compound	symmetry	case	functional	remark	result	experimental value
Sn2Si3C4Ge	No. 8	boron dopant on a carbon site (site 4 of 4), 1 in every 12 substituted	r2SCAN+SOC	-	N(E) within ~0.4 eV of E_F 0.066 states/eV per atom	-
GaAlN2	No. 156	-	GGA-PBE	-	calculated min. direct gap 2.975 eV	-
LiH	Fm-3m	-	GGA-PBE	-	mean atomic volume 8.1 Å³/atom	volume = 8.45 Å³/atom (diffraction)
shandite Rh3Sn2S2	R-3m	Fe substituting for Rh, 16.7% Fe	GGA-PBEsol	doubtful	N(E) within ~0.4 eV of E_F 0.462 states/eV per atom	-
(100)-oriented ZrGeO4 surface	No. 119	7.7 Å thick	GGA-PBE	-	surface energy per unit area 0.73 J/m²	-
MgMn2Ir	Ama2	(100) surface, 6.7 Å film	GGA-PBE	not the ground state	surface energy per unit area 1.38 J/m²	-
(010)-oriented SiGe2N4 surface	No. 11	7.6 Å thick	WC	doubtful: it includes the strain energy of another functional's geometry	surface energy per unit area 2.32 J/m²	-
MgCu2ZrC2	P4/mmm	neutral Cu vacancy, 24-atom cell, from the pure elements	LDA	doubtful: it includes the strain energy of another functional's geometry	E_form 2.09 eV	-
Pt4SiGe	No. 141	-	PET-OMat-S (machine-learned potential)	-	modulus of rigidity (Hill average) 53.41 GPa; E_Hill 146.1 GPa; highest phonon frequency at q = 0 for the cell used in the calculation 362.9 cm⁻¹; alloy formation enthalpy from the I4/mmm parent compounds Pt2Si and Pt2Ge 9.224 meV atom⁻¹	-
(010)-oriented Ti2IrCo2Al surface	No. 38	3.8 Å thick	GGA-PBEsol	-	N(E) within ~0.2 eV of E_F 0.732 states/eV per atom	-
RuNiGe2	P21	-	PET-OMat-S (machine-learned potential)	-	compression modulus 153 GPa	-
In3GaN4	No. 215	-	PET-OMat-S (machine-learned potential)	-	mean atomic volume 14.9 Å³/atom	-
(110)-oriented FeCoMnNi surface	No. 99	6.1 Å thick	GGA-PBE	-	surface energy per unit area 2.02 J/m²	-
MgZnSSe	No. 156	-	PET-OMAD-S (machine-learned potential)	-	compression modulus 57 GPa	-
ScGaO3	No. 148	-	SCAN	doubtful: it includes the strain energy of another functional's geometry	alloy formation enthalpy from the R-3 parent compounds Sc2O3 and Ga2O3 31.28 meV atom⁻¹	-
Ge2Al2S5	P-3m1	sheet, 1 layer	vdW-DF-C09	-	cleavage energy E_cl 0.43 J/m²	-